DFT results

When bulk ZnS (6H, P63mc) is measured, the band gap is 3.84 eV. PBE0@PBE gives the (10-10) surface of 6H-ZnS (P63mc) (4.4 Å film) a computed smallest direct gap of 2.513 eV.
Experimentally, CdS (P63mc) has a band gap of 2.42 eV (bulk). AM05 predicts that greenockite (CdS) has a computed smallest direct gap of 1.221 eV.
In the lab, GaP (F-43m) shows a smallest direct gap of 2.74 eV. PBE+D3 predicts that GaP has a computed smallest direct gap of 1.651 eV.
PBE gives the (010) face of Zn4SSeTe2 (No. 8) (8.3 Å film) a computed smallest direct gap of 1.879 eV.
HSEsol predicts that wurtzite H4NF has a computed smallest direct gap of 8.205 eV.
HSE06@PBE predicts that the (010) face of AlB2N3 (No. 9) (8.0 Å film) has a computed smallest direct gap of 3.875 eV.
PBE0@PBE predicts that the (110) face of tetragonal SiS2 (No. 122) (13.3 Å film) has a computed smallest direct gap of 4.253 eV.
As measured, bulk SiO2 (P42/mnm) has an optical gap of 8.75 eV (single crystal, 290 K, optical absorption threshold). r2SCAN gives the (0001) face of low quartz (SiO2) (7.4 Å film) a computed smallest direct gap of 4.037 eV.
r2SCAN+rVV10 predicts that WSTe (No. 160) has a computed smallest direct gap of 1.784 eV.
HSE06 predicts that a nanosheet of WMo2S6 (No. 8) (1 layer) has a computed smallest direct gap of 2.203 eV.
PBEsol gives the (11-20) face of Ga2CO (No. 160) (6.6 Å film) (remark: doubtful: the gap is so narrow that the bands may be crossed or inverted) a computed smallest direct gap of 0.276 eV.
HSE06@PBE gives the (010) face of ordered Hf0.5Zr0.5O2 (No. 7) (10.1 Å film) a computed smallest direct gap of 5.304 eV.
In experiments on CdO (phase not stated), the smallest direct gap is 2.28 eV (100 K, thermoreflectance). PBE+SOC gives zinc blende CdO (remark: doubtful: the gap is so narrow that the bands may be crossed or inverted) a computed smallest direct gap of 0.038 eV.
HSE06 gives GeSb2Te4 (R3m) a computed smallest direct gap of 0.448 eV.
As measured, WMoS2Se2 (alloy, P63/mmc) has an optical gap of 1.74 eV (nanostructure, UV-Vis absorbance). PBE0@PBE predicts that a nanosheet of WMoS2Se2 (No. 6) (1 layer) has a computed smallest direct gap of 2.934 eV.
Experiment gives bulk Cu2O (cuprite, Pn-3m) a band gap of 2.17 eV. PBEsol predicts that the (111) face of cuprite Cu2O (10.0 Å film) has a computed smallest direct gap of 0.486 eV.